Calculated properties

Crystal, Symmetry, Method, Result, experiment
cubic Laves phase LaAl₂, Fd3̄m, vdW-DF3-opt2, isotropic modulus of rigidity 46.2 GPa; isotropic Young's modulus 114 GPa; polycrystalline Poisson's ratio ν 0.230; c11 143 GPa; c12 33.5 GPa; c13 33.5 GPa, C11 = 144 GPa
chalcostibite CuSbS₂, -, vdW-DF3-opt2, volume 21 A^3/atom, volume = 20.69 Å³/atom (diffraction)
orthorhombic YF₃, -, BLYP, volume 13 A^3/atom, volume = 11.95 Å³/atom (diffraction)
cubic CsPbCl3, Pm-3m, DFT-HSE06, volume 37 A^3/atom, volume = 35.22 Å³/atom (diffraction)
B2 HfRh, -, DFT-r2SCAN, volume 17 A^3/atom, volume = 16.80 Å³/atom (diffraction)
Pb4V2O4(Se2O5)(SeO3)4, Fdd2, DFT-PBEsol, volume 15 A^3/atom, "volume = 15.07 Å³/atom (296 K, diffraction)"
rock-salt NaF, Fm-3m, BLYP, formation energy from the elements -2.9 eV per atom, "formation enthalpy = -136 kcal/mol, or -2.949 eV/atom (rock-salt)"
Os₂Si₃, Pbcn, PBE0, volume 14 A^3/atom, volume = 13.74 Å³/atom (diffraction)